Computed values

SrRu2Ga5 (space group C2/m); DFT-r2SCAN; V/N: 18.6 Å³/atom
ZrNbSe2Te2 (space group C2/m); rVV10; V/N: 26.8 Å³/atom
RbCl2 (space group I4/mmm); DFT (LDA); V/N: 30.5 Å³/atom
KCNS (space group Pbcm); DFT-PBEsol; V/N: 20.3 Å³/atom; vs experiment: volume 20.93 Å³/atom (diffraction)